DFT results

In4NP2As (space group R3m) was studied in r2SCAN meta-GGA, where its energy of formation equals -0.16 eV/atom.
Within optB88-vdW, rhombohedral double perovskite Ba2BiTaO6 (+2% uniaxial strain along [0001]) is found to have a mean electron mass of 0.47 m_e.
CaSrTi2O6 (space group Fm-3m) was studied in MACE-MPA-0+D3(BJ) (machine-learned potential) (remark: without LO-TO splitting), where its top optical phonon equals 868 cm-1.
In5AlP6 (space group P3m1) was studied in GFN1-xTB (tight binding) (remark: without LO-TO splitting), where its top optical phonon equals 374 cm-1.
In the lab, unstrained InGaP2 (alloy, F-43m) shows a band gap of 1.9 eV (295 K). CuAu-ordered InGaP2 (space group P-4m2) (+2% biaxial strain in the (001) plane, other dimensions held) was studied in HSE06@PBE, where its calculated smallest direct gap equals 1.225 eV.
When unstrained GaN (zincblende, F-43m) is measured, the static permittivity is 9.3. β-gallium(III) nitride (on the lattice of AlN) was studied in DFT (PBE), where its static permittivity equals 9.4.
Within PBE+D3(BJ), Ba3B (space group P63/mcm) (on the lattice of Ba3C) is found to have a density of states within about 0.2 eV of the Fermi level of 1.457 states/eV per atom.
Within DFT (PBEsol), Nb7Co6 (space group R-3m) (+0.5% uniaxial strain along [0001]) is found to have a mean transverse strain of -0.143 %.
Experimentally, unstrained FePt3 (Cu3Au type, Pm-3m) has an ordered moment of 3.3 μB (for Fe, atomically ordered, neutron diffraction). Within DFT (PBEsol), FePt3 (space group P4/mmm) (+0.8% uniaxial strain along [001]) is found to have a density of states within about 0.4 eV of the Fermi level of 0.954 states/eV per atom, a largest spin moment on one atom of 3.226 μB, an energy relative to the unstrained cell of 0.544 meV/atom and a uniaxial stress, positive in tension of 1.631 GPa.
Within DFT (PBEsol), Li2TaNbO6 (space group R-3) (-2.4% uniaxial strain along [0001]) is found to have a mean electron mass of 0.61 m_e.
Within rev-vdW-DF2, GaSBr (space group Pmmn) is found to have a volume of 23.1 Å³/atom.
Within MACE-MPA-0 (machine-learned potential), Ta3Zr2N5 (space group R-3m) is found to have a lowest optical phonon at the zone centre (negative if imaginary) of 30.09 cm⁻¹.
Within DFT (PBE), Tl3NbSe4 (space group I-43m) is found to have a lowest optical phonon at the zone centre (negative if imaginary) of 26.80 cm⁻¹, a mean electronic relative permittivity of 7.711, a long-wavelength refractive index (mean over directions) of 2.777 and a birefringence (extraordinary less ordinary index) of 0.000.
Within SevenNet-0 (machine-learned potential), ZrSnO4 (space group Cmmm) is found to have a volume of 13.0 Å³/atom.
Zr2Nb2MoC5 (space group R-3m) was studied in revPBE, where its energy of formation equals -0.61 eV/atom.
aluminium oxide (Al2O3) (space group R3m) was studied in rigid-ion Morse (force field), where its lowest optical phonon at the zone centre (negative if imaginary) equals 200.4 cm⁻¹.